Simulation summary

We ran PET-OMat-S (machine-learned potential) on fluorite CdF2 [Fm-3m, #225] (+2% isotropic strain within the (111) plane) and found that its elastic strain energy is 2.563 meV atom⁻¹ and its half-trace of the in-plane stress tensor (compression negative) is 1.556 GPa.
When SnAl2 [P-3m1, #164] is calculated with DFT (PBE), the DOS near E_F (about ±0.2 eV) is 0.486 states/eV per atom and the average Fermi velocity is 13.45 10⁵ m/s.
When EuScMn4P4 [P2/m] is calculated with SevenNet-0 (machine-learned potential) (remark: without LO-TO splitting), the highest optical phonon frequency at Γ is 362 cm-1.
We ran PET-MAD-S 1.6 (machine-learned potential) on In3Bi [Fm-3m, #225] and found that its ΔE_f is 0.05 eV atom⁻¹.
We ran rVV10 on CdGe2SnO5 [P3m1] (remark: doubtful) and found that its lattice constant c is 13.87 Å and its avg. NN distance at the Cd site (3 neighbors) is 2.084 Å.
We ran DFT (PBEsol) on ordered PtSb0.5As0.5 [P-6m2, #187] (+2% isotropic strain within the (0001) plane) and found that its out-of-plane strain ε_⊥ for the (0001) orientation is -1.361 %.
We ran DFT (PBE) on NbPtNi [Imm2, #44] and found that its cell volume per atom is 14.7 A^3/atom.
We ran vdW-DF2 on InC [P63/mmc] (remark: doubtful: it relaxed to a cell whose proportions differ from the given one's by over 8%) and found that its softest optical mode frequency at q = 0 (negative if unstable) is -100.7 cm-1.
When ScCo8Ni3Ga4 [R-3m, #166] is calculated with DFT (PBE), the cell volume per atom is 11.9 A^3/atom.
When GaAlNSb [R3m] is calculated with rev-vdW-DF2, the cell volume per atom is 18.6 A^3/atom.
We ran CHGNet 0.3.0 (machine-learned potential) on ordered Hg0.5Zn0.5S0.5Se0.5 [R3m, #160] (+1% [0001] uniaxial strain) and found that its cell volume per atom is 25.4 A^3/atom.
When MnCoNi6 [P4/mmm, #123] (-1% [001] uniaxial strain) is calculated with MACE-MPA-0 (machine-learned potential), the elastic strain energy is 0.621 meV atom⁻¹ and the σ_uniaxial (tensile > 0) is -1.747 GPa.
When MoReSe4 [P-6m2, #187] is calculated with DFT (PBE) (remark: doubtful: it includes the strain energy of another functional's geometry), the ΔE_f is -0.37 eV atom⁻¹.
When Au2HgSn [P-6m2, #187] (at 1 GPa) is calculated with r2SCAN meta-GGA, the DOS near E_F (about ±0.4 eV) is 0.330 states/eV per atom.
When AgHF2 [R-3m, #166] is calculated with DFT (PBEsol), the incompressibility is 46 GPa.
We ran RPBE on a sheet of Ga2SeS and found that its calculated lowest direct band-gap energy E_dir is 2.017 eV.
When rhombohedral LaAlO3 [R-3c, #167] (-0.8% isotropic strain within the (0001) plane) is calculated with optB88-vdW, the conduction-band effective mass is 0.76 m_e.
When Si [Ia-3, #206] (+2% isotropic strain within the (001) plane) is calculated with DFT-LDA (remark: without LO-TO splitting), the highest optical phonon frequency at Γ is 455 cm-1. Measurements on unstrained Si (diamond, Fd-3m) find a highest zone-centre phonon of 15.56 THz (Raman spectroscopy).
We ran DFT (PBEsol) on Zn4ZrP2As2 [P4/mmm, #123] (+2% isotropic strain within the (001) plane) and found that its out-of-plane strain ε_⊥ for the (001) orientation is -1.197 %.
We ran PET-MAD-S 1.6+D3(BJ) (machine-learned potential) on LiBiTeO6 [Imma, #74] and found that its G_H is 63.00 GPa, its VRH Young's modulus is 152.4 GPa, its VRH Poisson's ratio is 0.210, its v_L (polycrystal) is 5.717 km s⁻¹, its speed of sound (shear waves, polycrystal) is 3.465 km s⁻¹ and its θ_D from the mean sound velocity is 457.7 K.
When rhombohedral NaNbO3 [R3c, #161] is calculated with optB86b-vdW (remark: doubtful), the directionally averaged hole effective mass (harmonic mean) is 2.919 m_e.
When rock-salt ScN [Fm-3m] is calculated with PET-OMAD-S (machine-learned potential), the cell volume per atom is 11.1 A^3/atom. Measurements on it find a volume of 11.46 Å³/atom (diffraction).
We ran DFT (PBE) on an atomically thin sheet of LiInCl4 (remark: without LO-TO splitting) and found that its highest optical phonon frequency at Γ is 331 cm-1.
When beta-quartz GeO2 [P6222, #180] (at 4 GPa) is calculated with DFT (PBEsol) (remark: doubtful), the directionally averaged hole effective mass (harmonic mean) is 3.402 m_e.